Computed values

DFT-r2SCAN run on MgCd4Zn3S8 in No. 156, point defect In_Zn (site 3 of 3), x_In = 16.7% finished: lattice constant a = 4.017 Å, lattice constant c = 26.81 Å, mean distance from the doped site to its 4 nearest neighbours = 2.665 Å, change in volume per atom = 2.606 %
DFT-r2SCAN run on InGaAl3Sb5 in No. 1 finished: lattice constant a = 4.413 Å, lattice constant b = 6.252 Å, lattice constant c = 11.68 Å
DFT-HSE06 run on RbCaCl3 in P4/mbm finished: lattice constant a = 7.497 Å, lattice constant c = 5.473 Å, density = 2.504 g/cm³, mean distance to the nearest neighbour = 2.862 Å, shortest distance between two atoms = 2.725 Å
DFT-r2SCAN run on Hf2Ta2AlC3 in No. 194, point defect Ga_Al, x_Ga = 25% finished: lattice constant a = 3.192 Å, lattice constant c = 24.34 Å, mean distance from the doped site to its 12 nearest neighbours = 3.002 Å, change in volume per atom = -0.143 %
DFT-r2SCAN run on Co3CuS8 in No. 148 finished: lattice constant a = 7.869 Å, lattice constant c = 9.537 Å
DFT-r2SCAN run on VIr2Al8 in No. 71, point defect Si_Al (next to 7 Al, 3 Ir and 1 V), 1 of 32 replaced finished: lattice constant a = 3.969 Å, lattice constant b = 7.426 Å, lattice constant c = 11.10 Å, mean distance from the doped site to its 11 nearest neighbours = 2.703 Å, change in volume per atom = -0.398 %
DFT-HSE06 run on Ca5Ge3O11 in No. 2 finished: lattice constant a = 6.992 Å, lattice constant b = 6.996 Å, lattice constant c = 11.05 Å; vs measured: c = 10.998 Å (single crystal, single-crystal X-ray diffraction, on the paper's own axes)
DFT-r2SCAN run on IrCoNiAl3 in No. 38 finished: lattice constant a = 2.923 Å, lattice constant b = 4.119 Å, lattice constant c = 12.34 Å, density = 8.738 g/cm³, mean distance to the nearest neighbour = 2.484 Å, shortest distance between two atoms = 2.447 Å